* CoPd [P6̄m2]: PBEsol density of states within about 0.2 eV of the Fermi level 1.069 states/eV per atom, spin polarisation near the Fermi level -68.68 %, largest spin moment on one atom 2.030 μB [measured: Co0.5Pd0.5 (alloy, Fm-3m): ordered moment 1.97 μB (for Co, magnetic diffuse neutron scattering)]
* Ba3Al2Sn2 [Immm], (100) surface, 4.6 Å film: r2SCAN calculated band gap 0.00 eV
* Ga₂Rh₂Sr [I4/mmm], (100) face, film 8.6 angstroms in thickness: LDA calculated band gap 0.00 eV
* CrCs₂F₆Na [Fm3̄m], (110) face, film 9.2 angstroms in thickness: LDA+U net moment 0.30 μB per atom
* La₂NiO₆Pt [C2/m], neutral Pt antisite on the La site, relative to the pure elements, supercell of 30 atoms: r2SCAN (remark: not the ground state; doubtful) defect formation energy 10.02 eV
* Cu₂S₃SiTeZn [Cm], (010) face, film 7.5 angstroms in thickness: HSE06 calculated smallest direct gap 2.922 eV
* NbFeNiGa [I-4m2], Pt substituting for Fe, 1 in 8: MVS density of states within about 0.4 eV of the Fermi level 0.728 states/eV per atom
* Ga₃InSeTe₃ [P3m1], substitutional S impurity at the Se site, sublattice concentration 1/4: BEEF-vdW (remark: doubtful: it includes the strain energy of another functional's geometry) substitution energy -0.10 eV
* GaNiTa [I4mm]: PBEsol bulk modulus 196 GPa
* Ge₂O₅Sr [C2/c], substitutional Ga impurity at the Ge site (6-fold site), sublattice concentration 1/8: LDA net spin moment of the cell 1 μB, largest spin moment on one atom 0.271 μB
* CdSnO3 [Pnma], (100) surface, 8.4 Å film: PBEsol surface energy 1.22 J/m²
* Cu₂Nb [Immm]: r2SCAN volume 13.7 Å³ per atom
* RhNi3 [Pm-3m], (111) surface, 4.1 Å film: HSE06 (remark: doubtful: the run may have ended in a false, metastable or unconverged electronic or spin state) work function 4.35 eV
* Au₂Sn [I4/mmm]: r2SCAN lattice constant a 3.795 Å, lattice constant c 8.372 Å, density 14.12 g/cm³, mean distance to the nearest neighbour 2.783 Å, shortest distance between two atoms 2.783 Å
* BiMg₂Na₃O₆ [C2/m], neutral Bi antisite on the Mg site, 36-atom simulation cell: r2SCAN net spin moment of the cell 1 μB, largest spin moment on one atom 0.154 μB
* Co₂GaGe [Fm3̄m], neutral Ge antisite on the Co site, relative to the pure elements, supercell of 32 atoms: BEEF-vdW (remark: doubtful: it includes the strain energy of another functional's geometry) defect formation energy 3.48 eV
* La2Pd4Sn3Ge [C222], Mg substituting for Sn (4-fold site), 1 in 9: r2SCAN+D3(BJ) (remark: doubtful: it includes the strain energy of another functional's geometry) substitution energy 0.12 eV
* V6Mo5Ir [Immm], neutral V vacancy (8-fold site), 24-atom cell: r2SCAN density of states within about 0.4 eV of the Fermi level 0.707 states/eV per atom
* MgNiSi [Pnma], (010) surface, 5.9 Å film: HSE06 work function 4.28 eV
* Se₃Te₅Zn₈ [P3m1], substitutional P impurity at the Te site (site 5 of 5), sublattice concentration 1/15: PBEsol substitution energy 0.86 eV
* Hf₃Mn₂Pd [P4/mmm], (110) face, film 9.0 angstroms in thickness: r2SCAN+rVV10 calculated band gap 0.00 eV
* PdSnS4 [C2/m], neutral S-on-Sn antisite, 36-atom cell, from the pure elements: HSE06+D3(BJ) (remark: doubtful: it includes the strain energy of another functional's geometry) defect formation energy 3.66 eV
* BaO₆RhTe, (112̄0) thin film, ~8 Å thick, indexed on the ordered crystal's axes, outermost O replaced by S: HISS largest spin moment on one atom 0.386 μB
* ILaO₄SbY [I4/mmm]: BLYP (remark: doubtful: it includes the strain energy of another functional's geometry) energy of formation -2.62 eV per atom